Computed values

NiIn3 (No. 221); PET-OMat-S (machine-learned potential); enthalpy of formation 0.21 eV/atom
ScB3N4 (No. 25), same cell size and shape as AlB3N4; PBE+D3(BJ); density of states within about 0.2 eV of the Fermi energy 0.230 states/eV per atom
ZnSiN2 (No. 160); GW (G0W0 from PBE); calculated bandgap energy 1.77 eV
AuSbAsCl (R3m); PBEsol; enthalpy of formation -0.05 eV/atom
BaZrIr6Si4 (No. 191); PBE; enthalpy of formation -0.60 eV/atom
TiPtS2Se2 (No. 6); PBEsol (remark: doubtful: the gap is so narrow that the bands may be crossed or inverted); calculated bandgap energy 0.09 eV
Ge2Sb2Te5 (P-1), P-1 order with 50% unlike pairs; PET-MAD-S 1.6 (machine-learned potential); enthalpy of formation -0.06 eV/atom [observed: Ge2Sb2Te5 (layered tetradymite-like, P-3m1): formation enthalpy -96.16 kJ/mol (298 K, silver-saturated, extrapolated from 455-505 K, EMF of galvanic cells)]
Sr2ZrSnO6 (No. 225); PBEsol; density ρ 5.811 g/cm^3; ⟨dNN⟩ 2.212 angstrom; a-axis length 8.193 angstrom; average Zr-site bond length (6 nearest neighbors) 2.057 angstrom
SrAl2ZrO6 (R32); SevenNet-0+D3(BJ) (machine-learned potential); mean atomic volume 10.3 Å^3/atom
MnS (No. 36); PBE; calculated bandgap energy 1.34 eV
Ta2Te5 (No. 139); MACE-MPA-0 (machine-learned potential); enthalpy of formation 0.16 eV/atom
SnSi5Ge6 (No. 156), (0001) plane strained biaxially by -3%; r2SCAN; a-axis length 3.853 angstrom; lattice parameter c 19.98 angstrom; density ρ 4.493 g/cm^3; ⟨dNN⟩ 2.387 angstrom; minimum distance from Sn to its nearest neighbors 2.511 angstrom; longest Sn–neighbour distance in the first coordination sphere 2.626 angstrom
ordered Mg0.75Zn0.25S (No. 221), -2.25% (001) biaxial strain, out-of-plane dimension fixed; PBEsol; ⟨dNN⟩ 2.512 angstrom; minimum distance from Mg to its nearest neighbors 2.512 angstrom; longest Mg–neighbour distance in the first coordination sphere 2.570 angstrom
Ga3B3N5As (No. 156); r2SCAN+rVV10; mean atomic volume 10.0 Å^3/atom
Ti3NbCo8 (R3m), +3% biaxial strain in the (11-20) plane; PBEsol; mean atomic volume 12.4 Å^3/atom
β-Sb2Te3, at 1 GPa; PBE+D3(BJ); mean atomic volume 30.0 Å^3/atom [observed: Sb2Te3 (R-3m) at ambient pressure: volume 31.97 Å³/atom (302 K, diffraction)]
GdScTe2 (R-3m), -0.8% uniaxial strain along [1-100]; PBE (remark: doubtful); density of states within about 0.2 eV of the Fermi energy 1.005 states/eV per atom; spin polarisation in the vicinity of the Fermi level -44.18 %
GaSe (No. 194), (11-20) plane strained biaxially by +3%; PBE; density of states within about 0.2 eV of the Fermi energy 0.315 states/eV per atom; strain energy Es 13.84 meV/atom; average in-plane stress (tensile positive) 3.465 GPa
NiMo2 (Fm-3m); r2SCAN; mean atomic volume 15.6 Å^3/atom
Bi3SbS3Te3 (No. 160), +1% axial strain in the [1-100] direction; PBE+D3(BJ); mean atomic volume 28.8 Å^3/atom
33R-SiC, -2% axial strain in the [1-100] direction; GFN1-xTB (tight binding); calculated bandgap energy 2.11 eV [observed: unstrained SiC (33R, R3m): band gap 3.0 eV (4.2 K)]
zinc-blende ZnS, +1% axial strain in the [110] direction; PBE; static εr 9.4 [observed: unstrained ZnS (F-43m): static permittivity 8 (polycrystal, hot-pressed, at 8.5-12 GHz)]
LaCeH6 (R-3m), -2.4% biaxial strain in the (11-20) plane; PET-OMat-S (machine-learned potential); strain energy Es 5.794 meV/atom; average in-plane stress (tensile positive) -3.865 GPa
CoAgGe2 (Pmn21); r2SCAN; density of states within about 0.2 eV of the Fermi energy 0.377 states/eV per atom
ZrSi5N8 (No. 82); r2SCAN (remark: doubtful); hole eff. mass (directional harmonic avg.) 2.044 m_0
Ga3YN4 (Amm2); revTPSS; calculated bandgap energy 0.93 eV
Cd5ZnS5Se (No. 156), at 0.5 GPa; PBE; mean atomic volume 25.4 Å^3/atom
ZrVTa2Ti2C6 (P3m1), -3% biaxial strain in the (0001) plane; PBEsol; density of states within about 0.4 eV of the Fermi energy 0.302 states/eV per atom; strain energy Es 37.37 meV/atom; average in-plane stress (tensile positive) -19.78 GPa
GeBiSbSe4 (No. 160), (0001) plane strained biaxially by +0.75%; LDA; mean atomic volume 23.7 Å^3/atom
MoAsBr (No. 187); rev-vdW-DF2; a-axis length 3.184 angstrom; lattice parameter c 13.59 angstrom; density ρ 6.979 g/cm^3; ⟨dNN⟩ 2.623 angstrom
ordered Hf0.5Ti0.5N (No. 123), -1.6% axial strain in the [110] direction; r2SCAN (remark: without LO-TO splitting); highest phonon wavenumber at q = 0 (without LO–TO splitting) 613 cm^-1
BeZn3S4 (No. 156), (11-20) plane strained biaxially by +2%; r2SCAN; lattice strain Δd/d0 of the (11-20) planes -1.452 %